Computed values

Task: estimate the DFT (r2SCAN) result for AgGa₂AsS₂ (I-4m2, #119) (at 1 GPa).
Answer: lattice constant a 3.855 Å, lattice constant c 17.56 Å, density 4.917 g/cm³, mean distance to the nearest neighbour 2.375 Å and mean distance from the Ga site to its 4 nearest neighbours 2.365 Å

Task: estimate the r2SCAN+D3(BJ) result for Hf₂TiSe₃S₃ (P1, #1) (at 6 GPa).
Answer: lattice constant a 6.116 Å, lattice constant b 6.125 Å, lattice constant c 6.609 Å, density 6.729 g/cm³, mean distance to the nearest neighbour 2.475 Å and shortest distance from Se to its first shell of neighbours 2.533 Å

Task: estimate the DFT (r2SCAN) result for TaRu5 (P-62m).
Answer: lattice constant a 4.756 Å, lattice constant c 4.347 Å, density 13.38 g/cm³ and mean distance to the nearest neighbour 2.682 Å

Task: estimate the DFT (r2SCAN) result for LiZnP (P6₃mc, #186).
Answer: lattice constant a 3.993 Å, lattice constant c 6.489 Å, density 3.829 g/cm³ and mean distance to the nearest neighbour 2.466 Å

Q: What does DFT (r2SCAN) give for NaSrInF₆ (P312, #149) (at 2.5 GPa)?
A: The lattice constant a is 5.618 Å, the lattice constant c is 5.007 Å, the density is 4.118 g/cm³, the mean distance to the nearest neighbour is 2.127 Å, the shortest distance from Sr to its first shell of neighbours is 2.405 Å and the longest distance from Sr to its first shell of neighbours is 2.405 Å.

Q: What does r2SCAN+D3(BJ) give for 4H-SnS₂ (P6₃mc, #186) (+2% biaxial strain in the (0001) plane)?
A: The lattice constant a is 3.732 Å, the lattice constant c is 11.72 Å, the density is 4.297 g/cm³, the mean distance to the nearest neighbour is 2.589 Å, the shortest distance from S to its first shell of neighbours is 2.589 Å and the longest distance from S to its first shell of neighbours is 2.590 Å.
Experimentally, unstrained SnS2 (berndtite, P-3m1) has a density of 4.5 g/cm³ (synthetic). Experimentally, unstrained SnS2 (berndtite-4H, P63mc) has a = 3.65, c = 11.8 Å.

Task: estimate the DFT (r2SCAN) result for BaCaAuAg (Amm2, #38).
Answer: lattice constant a 4.697 Å, lattice constant b 4.358 Å, lattice constant c 11.92 Å, density 6.565 g/cm³ and mean distance to the nearest neighbour 3.069 Å

Q: What does DFT (r2SCAN) give for Pb2HfTiO6 (Imm2)?
A: The lattice constant a is 5.401 Å, the lattice constant b is 5.432 Å, the lattice constant c is 9.657 Å, the density is 8.636 g/cm³ and the mean distance to the nearest neighbour is 2.059 Å.

Q: What does hybrid DFT (HSE06) give for NaAcSbH (P-6m2, #187) (-1% uniaxial strain along [0001])?
A: The lattice constant a is 4.850 Å, the lattice constant c is 4.581 Å, the density is 6.632 g/cm³, the mean distance to the nearest neighbour is 2.546 Å, the shortest distance from Sb to its first shell of neighbours is 2.800 Å and the longest distance from Sb to its first shell of neighbours is 2.800 Å.

Task: estimate the DFT (r2SCAN) result for Heusler Co₂MnGa (Fm-3m, #225) (+1.5% uniaxial strain along [111]).
Answer: lattice constant a 5.695 Å, density 8.721 g/cm³, mean distance to the nearest neighbour 2.456 Å, shortest distance from Ga to its first shell of neighbours 2.456 Å, longest distance from Ga to its first shell of neighbours 2.495 Å and mean transverse strain -0.255 %
As measured, unstrained Co2MnGa (Heusler, Fm-3m) has a = 5.767 Å.

Q: What does DFT (PBEsol) give for YZr₂Pt₃ (P4/mmm, #123)?
A: The lattice constant a is 3.368 Å, the lattice constant c is 10.15 Å, the density is 12.35 g/cm³, the mean distance to the nearest neighbour is 2.853 Å and the mean distance from Pt to its 13 nearest neighbours is 3.066 Å.

Task: estimate the DFT (r2SCAN) result for BaRh₃B₂ (P6/mmm, #191) (-1% biaxial strain in the (0001) plane).
Answer: lattice constant a 5.685 Å, lattice constant c 2.974 Å, density 9.328 g/cm³, mean distance to the nearest neighbour 2.341 Å, shortest distance from Rh to its first shell of neighbours 2.215 Å and longest distance from Rh to its first shell of neighbours 2.215 Å

Q: What does hybrid DFT (HSE06) give for chalcopyrite CuAlSe2 (I-42d)?
A: The lattice constant a is 5.637 Å, the lattice constant c is 11.05 Å, the density is 4.703 g/cm³, the mean distance to the nearest neighbour is 2.413 Å, the shortest distance from Se to its first shell of neighbours is 2.402 Å and the longest distance from Se to its first shell of neighbours is 2.447 Å.
Experimentally, it has a = 5.61 Å (298 K) and a density of 4.7 g/cm³ (chalcopyrite).

Q: What does DFT (r2SCAN) give for GeO2 (Pnma) (remark: doubtful: two programs disagree under PBEsol)?
A: The lattice constant a is 4.847 Å, the lattice constant c is 8.094 Å and the mean distance to the nearest neighbour is 1.778 Å.

Task: estimate the DFT (r2SCAN) result for Ag2HgGeSSe3 (Cm) (-0.5% biaxial strain in the (001) plane).
Answer: lattice constant a 8.200 Å, lattice constant b 8.259 Å, lattice constant c 7.259 Å, density 6.171 g/cm³, mean distance to the nearest neighbour 2.409 Å and shortest distance from Ag to its first shell of neighbours 2.493 Å

Q: What does DFT (r2SCAN) give for AlB3As4 (R3m)?
A: The lattice constant a is 3.525 Å, the lattice constant c is 35.33 Å, the density is 4.707 g/cm³, the mean distance to the nearest neighbour is 2.111 Å, the shortest distance from B to its first shell of neighbours is 2.072 Å and the longest distance from B to its first shell of neighbours is 2.145 Å.

Task: estimate the DFT (r2SCAN) result for HfW₂TiSi₄ (Pm, #6).
Answer: lattice constant a 4.878 Å, lattice constant b 4.015 Å, lattice constant c 6.132 Å, density 9.766 g/cm³, mean distance to the nearest neighbour 2.540 Å and β of the conventional cell 90.81 °

Q: What does DFT (r2SCAN) give for LaRuSi (P4/nmm, #129)?
A: The lattice constant a is 4.246 Å, the lattice constant c is 7.203 Å, the density is 6.856 g/cm³, the mean distance to the nearest neighbour is 2.648 Å and the mean distance from Si to its 4 nearest neighbours is 2.423 Å.
Experimentally, LaRuSi (P4/nmm) has a = 4.211, c = 7.078 Å (diffraction).

Q: What does DFT (r2SCAN) give for PbTiO₃ (P2₁/m, #11) (+3% biaxial strain in the (100) plane)?
A: The lattice constant a is 6.109 Å, the lattice constant b is 3.955 Å, the lattice constant c is 6.878 Å, the density is 6.368 g/cm³, the mean distance to the nearest neighbour is 1.915 Å and the shortest distance from O to its first shell of neighbours is 1.760 Å.
Experiment gives unstrained PbTiO3 (P4mm) a density of 7.9 g/cm³ (single crystal).

Q: What does DFT (r2SCAN) give for CoPt₂Al₄ (R-3m, #166) (-1.2% biaxial strain in the (0001) plane)?
A: The lattice constant a is 4.119 Å, the lattice constant c is 20.50 Å, the density is 9.209 g/cm³, the mean distance to the nearest neighbour is 2.520 Å, the shortest distance from Co to its first shell of neighbours is 2.539 Å and the longest distance from Co to its first shell of neighbours is 2.906 Å.

Q: What does DFT (r2SCAN) give for FeB2 (Pnma)?
A: The lattice constant a is 4.788 Å, the lattice constant b is 4.776 Å, the lattice constant c is 3.714 Å, the density is 6.058 g/cm³, the mean distance to the nearest neighbour is 1.826 Å and the shortest distance from B to its first shell of neighbours is 1.731 Å.

Q: What does DFT (r2SCAN) give for NaNCO (Cmcm, #63)?
A: The lattice constant a is 3.434 Å, the lattice constant b is 10.67 Å, the lattice constant c is 6.183 Å, the density is 1.906 g/cm³ and the mean distance to the nearest neighbour is 1.520 Å.

Task: estimate the DFT (r2SCAN) result for TiPd₂ (Immm, #71).
Answer: lattice constant a 3.079 Å, lattice constant b 3.422 Å, lattice constant c 8.642 Å, density 9.509 g/cm³ and mean distance to the nearest neighbour 2.675 Å

Q: What does DFT (r2SCAN) give for SrRuP (P4/nmm, #129)?
A: The lattice constant a is 4.019 Å, the lattice constant c is 9.086 Å, the density is 4.970 g/cm³ and the mean distance to the nearest neighbour is 2.624 Å.

Q: What does r2SCAN+D3(BJ) give for NbMoS₃Se (P3m1, #156) (-0.75% uniaxial strain along [11-20])?
A: The lattice constant a is 3.285 Å, the lattice constant c is 12.37 Å, the density is 5.254 g/cm³, the mean distance to the nearest neighbour is 2.453 Å, the shortest distance from Se to its first shell of neighbours is 2.526 Å and the longest distance from Se to its first shell of neighbours is 2.533 Å.

Q: What does DFT (PBEsol) give for CdAs₂ (I4₁22, #98) (at 3 GPa)?
A: The lattice constant a is 7.751 Å, the lattice constant c is 4.644 Å, the density is 6.244 g/cm³, the mean distance to the nearest neighbour is 2.510 Å, the shortest distance from As to its first shell of neighbours is 2.445 Å and the longest distance from As to its first shell of neighbours is 2.638 Å.
Measurements on CdAs2 (I4122) at ambient pressure find a density of 5.86 g/cm³ (293 K). Measurements on CdAs2 (tetragonal, I4122) at ambient pressure find a = 7.95, c = 4.68 Å.

Q: What does r2SCAN+rVV10 give for I-Cu2WS4 (I-42m)?
A: The lattice constant a is 5.393 Å, the lattice constant c is 10.12 Å, the density is 4.956 g/cm³, the mean distance to the nearest neighbour is 2.253 Å and the mean distance from Cu to its 4 nearest neighbours is 2.303 Å.
Experiment gives it a = 5.444, c = 10.069 Å (powder XRD).

Task: estimate the DFT (r2SCAN) result for zinc-blende CdS (F-43m).
Answer: lattice constant a 5.888 Å, density 4.702 g/cm³, mean distance to the nearest neighbour 2.549 Å and mean distance from S to its 4 nearest neighbours 2.549 Å
Experimentally, it has a = 5.818 Å (β (cubic)) and a density of 4.82 g/cm³ (cubic).

Q: What does r2SCAN+D3(BJ) give for Sc2GeS4 (R-3m)?
A: The lattice constant a is 3.557 Å, the lattice constant c is 43.35 Å, the density is 3.049 g/cm³ and the mean distance to the nearest neighbour is 2.432 Å.

Task: estimate the DFT (PBEsol) result for TiMnAl₂ (P4/mmm, #123).
Answer: lattice constant a 2.772 Å, lattice constant c 7.401 Å, density 4.576 g/cm³, mean distance to the nearest neighbour 2.625 Å and mean distance from Al to its 12 nearest neighbours 2.723 Å

Task: estimate the hybrid DFT (HSE06) result for NiSnO3 (R-3) (-1.5% uniaxial strain along [11-20]).
Answer: lattice constant a 5.249 Å, lattice constant c 14.04 Å, density 6.777 g/cm³, mean distance to the nearest neighbour 2.023 Å, shortest distance from Ni to its first shell of neighbours 2.045 Å and longest distance from Ni to its first shell of neighbours 2.155 Å

Q: What does DFT (r2SCAN) give for Al₃Ge (Pm-3m, #221)?
A: The lattice constant a is 4.043 Å, the density is 3.859 g/cm³ and the mean distance to the nearest neighbour is 2.859 Å.